formula & symmetry & functional & remark & magnetization M [Bohr magnetons per atom] & experimental value \\
\hline
MoPd7 & P4/mmm, tetragonal & DFT-r2SCAN & the magnetic order is undecided & 0.0 & - \\
In3GaSb4 & I-42m & HSE06+D3 & - & 0.0 & - \\
Fe8In2Si & C2/m, monoclinic & DFT-r2SCAN & - & 1.9 & - \\
Bi6O8S & R-3 & r²SCANh & - & 0.0 & - \\
SmPd2Al3 & P6/mmm, hexagonal & DFT-r2SCAN & 4f moments left out & 0.0 & saturation moment per atom 0.02667 μB (single crystal, 1.9 K, SQUID magnetometry) \\
La2MgTiO6 (lanthanum magnesium titanate) & P2_1/c, monoclinic & DFT-r2SCAN & - & 0.0 & - \\
PbPt2Te3 & P-3m1, trigonal & optB86b-vdW & - & 0.0 & - \\
ilmenite-type CuVO3 & R-3, rhombohedral & r²SCAN+U+rVV10 & - & 0.0 & - \\
La6Fe11Al3 & I4cm, tetragonal & DFT-r2SCAN & - & 0.0 & - \\
TaNb2O6 & P4_2/mnm, tetragonal & DFT-HSE06 & - & 0.1 & - \\
SrAl2As2O7 & R32, rhombohedral & DFT-r2SCAN & - & 0.0 & - \\
In2Si2O7 & C2/m & r²SCAN+rVV10 & - & 0.0 & - \\